| Formula | Space group | System | Method | Remark | Result | experimental value |
|---|---|---|---|---|---|---|
| zinc telluride (ZnTe) | R$\bar{3}$m | - | B1WC | - | calculated smallest valence-to-conduction band gap at the same k-point 1.697 eV | ZnTe (F-43m): band gap = 2.26 eV |
| Zn$_3$HgS$_2$Te$_2$ | R3m | - | DFT (PBEsol) | - | formation energy -0.4 eV per atom | - |
| SrBaTi₂N₄ | P4mm | - | DFT (PBEsol) | without LO-TO splitting | highest Γ-point phonon frequency 796 cm^-1 | - |
| ScCa$_2$N$_3$ | Immm | - | DFT (r2SCAN) | - | cell volume per atom 14 Å³ per atom | - |
| CdCaOSe | P6$_3$mc | - | DFT (PBEsol) | without LO-TO splitting | highest Γ-point phonon frequency 526 cm^-1 | - |
| Ru$_3$Nb | Pm$\bar{3}$m | lattice fixed to that of NbNi$_3$ | DFT (r2SCAN) | - | lowest q = 0 optical phonon frequency ν$_{opt}$ (minus sign if imaginary) 216.4 cm^-1 | - |
| GaAuZr | F$\bar{4}$3m | - | rSCAN | - | formation energy -0.6 eV per atom | - |
| La$_4$S$_2$TeSeH$_4$ | C2/m | under biaxial strain of +0.75% in the (010) plane | DFT (PBEsol) | without LO-TO splitting | highest Γ-point phonon frequency 1066 cm^-1 | - |
| InHCl | Immm | - | DFT (PBEsol) | - | cell volume per atom 30 Å³ per atom | - |
| Al$_2$In$_2$PAs$_3$ | P$\bar{4}$m2 | - | hybrid DFT (HSE06) | - | cell volume per atom 25 Å³ per atom | - |
| Be$_2$SeTe | I$\bar{4}$2d | under biaxial strain of +2.25% in the (100) plane | DFT (PBEsol) | - | energy difference ΔE with respect to the unstrained lattice 7.103 meV/atom; avg. in-plane stress (+ = tension) 2.537 GPa | - |
| ZnAuRuZr | I$\bar{4}$m2 | - | DFT (r2SCAN) | - | formation energy -0.4 eV per atom | - |
| Al$_2$MgSe$_4$ | P$\bar{4}$2m | - | MS2 | - | electron effective mass m* 0.25 m₀ | - |
| L21 GaCo$_2$Hf | - | -1% strain applied along the [111] axis | DFT (r2SCAN) | - | DOS within ~0.2 eV of E$_F$ 0.326 states/eV per atom; average band velocity magnitude at E$_F$ 4.456 10⁵ m/s; spin polarisation of the electronic states near the Fermi level 77.23 %; maximum site-projected spin moment 0.753 μ_B; energy difference ΔE with respect to the unstrained lattice 1.120 meV/atom; longitudinal stress in uniaxial tension (+) or compression (−) -2.752 GPa | - |
| Sn$_2$Rh$_2$Ca | Fmmm | - | rev-vdW-DF2 | - | cell volume per atom 22 Å³ per atom | - |
| B3 magnesium sulfide | - | - | PET-OMat-S (machine-learned potential) | - | average lattice thermal conductivity at 300 K 35.91 W/(m·K); mean phonon thermal conductivity κ$_{ph}$ at 300 K, excluding phonon-isotope scattering 37.73 W/(m·K) | - |
| In$_5$RuLa | P4/mmm | - | DFT (PBEsol) | - | bulk modulus B 78 GPa | - |
| HgBa$_2$Ge | Fm$\bar{3}$m | - | DFT (r2SCAN) | without LO-TO splitting | highest Γ-point phonon frequency 97 cm^-1 | - |
| anatase (titanium dioxide) | - | +1.6% strain applied along the [001] axis | DFT (r2SCAN) | - | lowest q = 0 optical phonon frequency ν$_{opt}$ (minus sign if imaginary) 143.3 cm^-1; average lattice thermal conductivity at 300 K 9.899 W/(m·K); κ$_{ph}$ ∥ c at 300 K 6.913 W/(m·K); mean phonon thermal conductivity κ$_{ph}$ at 300 K, excluding phonon-isotope scattering 9.932 W/(m·K) | TiO2 (I41/amd): thermal conductivity = 4.3 W/(m K) (film, 345 nm, along c, 295 K, time-domain thermoreflectance); TiO2 (anatase, I41/amd): thermal conductivity = 5.7 W/(m K) (300 nm polycrystalline sputtered film, through-thickness, electrical conductivity below 3 S/m, pulsed light heating thermoreflectance) |
| Al$_2$CuPt | I$\bar{4}$m2 | - | DFT (LDA) | - | DOS within ~0.2 eV of E$_F$ 0.226 states/eV per atom; average band velocity magnitude at E$_F$ 8.190 10⁵ m/s | - |
| La$_6$As$_3$P | Cm | +1.5% strain applied along the [100] axis | HISS | - | calculated E$_{gap}$ 0.0 eV | - |
| TaSc$_2$Mg | Cmmm | - | PET-MAD-S 1.6 (machine-learned potential) | - | cell volume per atom 22 Å³ per atom | - |
| GaInS$_3$ | Cmc2$_1$ | -3% strain applied along the [100] axis | r²SCAN+D3(BJ)-ATM | - | energy difference ΔE with respect to the unstrained lattice 6.926 meV/atom; longitudinal stress in uniaxial tension (+) or compression (−) -3.364 GPa | - |
| Al$_2$GaNP$_2$ | Cm | - | DFT (PBEsol) | without LO-TO splitting | highest Γ-point phonon frequency 631 cm^-1 | - |